We ran r2SCAN+rVV10 on the hafnium molybdenum tin selenide HfMoSn3Se10 (space group #8) and found that its formation energy from the elements is -0.62 eV atom⁻¹.
When Ir2RhPt12 (space group I4/m) is calculated with vdW-DF2, the formation energy from the elements is 0.03 eV atom⁻¹.
When a sheet of cadmium tin sulfide CdSn2S3 (space group #44) (1-layer) is calculated with PET-MAD-S 1.6 (machine-learned potential) (remark: doubtful: it includes the strain energy of another functional's geometry), the formation energy from the elements is -0.51 eV atom⁻¹.
We ran GGA-PBEsol on W3GeSi5 (space group #107) and found that its formation energy from the elements is -0.37 eV atom⁻¹.
When ZrPtSe2Te2 (space group Cm) is calculated with PET-OMat-S (machine-learned potential) (remark: doubtful: it includes the strain energy of another functional's geometry), the formation energy from the elements is -0.72 eV atom⁻¹.
When Ta5V4Mo (space group Cm) is calculated with vdW-DF-cx (remark: doubtful: it includes the strain energy of another functional's geometry), the formation energy from the elements is -0.01 eV atom⁻¹.
When the calcium antimonide CaSb (space group #194) is calculated with GGA-PBEsol, the formation energy from the elements is -0.93 eV atom⁻¹.
When In4AgAu7Bi2Sb2 (space group #8) is calculated with r²SCAN, the formation energy from the elements is -0.09 eV atom⁻¹.
When LiB6C (space group Amm2) is calculated with GGA-PBEsol, the formation energy from the elements is -0.25 eV atom⁻¹.
We ran r²SCAN on the Mg-Ga compound MgGa3 (space group #221) and found that its formation energy from the elements is -0.04 eV atom⁻¹.
When the copper nickel oxide CuNi3O4 (space group #69) is calculated with r2SCAN+rVV10, the formation energy from the elements is -1.01 eV atom⁻¹.
When Fe4CoAl (space group P4/mmm) is calculated with PET-OMat-S (machine-learned potential), the formation energy from the elements is -0.13 eV atom⁻¹.
When the Sr-Ca-Zn compound SrCa2Zn2 (space group #65) is calculated with SCAN+rVV10 (remark: doubtful: it includes the strain energy of another functional's geometry), the formation energy from the elements is -0.21 eV atom⁻¹.
When the yttrium gallium germanide Y5Ga3Ge (space group #8) is calculated with GGA-PBEsol, the formation energy from the elements is -0.70 eV atom⁻¹.
When HfSbSe4 (space group #12) is calculated with HSE06+D3(BJ) (remark: doubtful: it includes the strain energy of another functional's geometry), the formation energy from the elements is -0.81 eV atom⁻¹.
When BaSiSe3 (space group #12) is calculated with rev-vdW-DF2 (remark: doubtful: it includes the strain energy of another functional's geometry), the formation energy from the elements is -1.13 eV atom⁻¹.
We ran GGA-PBEsol on WPt3 (space group P63/mmc) and found that its formation energy from the elements is -0.24 eV atom⁻¹.
We ran PET-OMAD-S (machine-learned potential) on Mg2Ge2SbAs2P (space group C2) and found that its formation energy from the elements is -0.19 eV atom⁻¹.
When Ca2ZrPt3Ge4 (space group P-4m2) is calculated with MACE-MPA-0 (machine-learned potential), the formation energy from the elements is -0.78 eV atom⁻¹.
We ran MS0 on the hafnium titanium selenide HfTiSe4 (space group #7) (remark: doubtful: it includes the strain energy of another functional's geometry) and found that its formation energy from the elements is -1.07 eV atom⁻¹.
In experiments on MoCo3 (P63/mmc), the formation enthalpy is -21.2 kJ/mol (298 K, solid-electrolyte emf data). We ran MACE-MPA-0 (machine-learned potential) on D019 MoCo3 (space group #194) and found that its formation energy from the elements is -0.04 eV atom⁻¹.
When Mg3HgTe3Se (space group #160) is calculated with PET-OMat-S (machine-learned potential), the formation energy from the elements is -0.76 eV atom⁻¹.
We ran rev-vdW-DF2 on the mercury thallium fluoride HgTlF6 (space group #2) and found that its formation energy from the elements is -1.47 eV atom⁻¹.
We ran r²SCAN on Ba4AsP (space group #123) and found that its formation energy from the elements is -1.07 eV atom⁻¹.